First-principles data

## CdI2-type vanadium diiodide, [1-100] axis strained uniaxially by -3%
MACE-MPA-0+D3(BJ) (machine-learned potential) results
volume: 31.9 Å³/atom

## KAlTe2 (space group I-42d)
DFT-LDA results
volume: 33.1 Å³/atom

## ordered KNa0.5Li0.5Te0.5Se0.5 (space group I212121)
Hartree-Fock results
volume: 33.0 Å³/atom

## NiFeS2 (space group P-4m2)
r2SCAN+rVV10 results
remark: doubtful
volume: 17.1 Å³/atom

## Ta4Re (space group R-3m)
OFR2 results
volume: 17.0 Å³/atom

## RbScGeBr3Cl3 (space group P1)
r2SCAN+D3(BJ) results
volume: 32.7 Å³/atom

## MgBe2P2 (space group P-3m1)
B1WC results
volume: 14.0 Å³/atom

## sodium nickel oxide (NaNiO2) (space group P21/c)
HSE12s results
volume: 9.6 Å³/atom
experimental value: NaNiO2 (C2/m): volume = 9.98 Å³/atom (diffraction)

## cadmium aluminum selenide (CdAl2Se4) (space group P-42m)
DFT (PBEsol) results
volume: 25.2 Å³/atom
experimental value: CdAl2Se4 (I-4): volume = 25.20 Å³/atom (diffraction)

## ScHfRh2 (space group Fm-3m)
r2SCAN meta-GGA results
volume: 16.9 Å³/atom

## L12 CrPd3 (space group Pm-3m)
DFT-LDA results
volume: 13.7 Å³/atom

## Sr2Ir2InSi (space group P4mm)
HSE06 hybrid DFT results
volume: 24.4 Å³/atom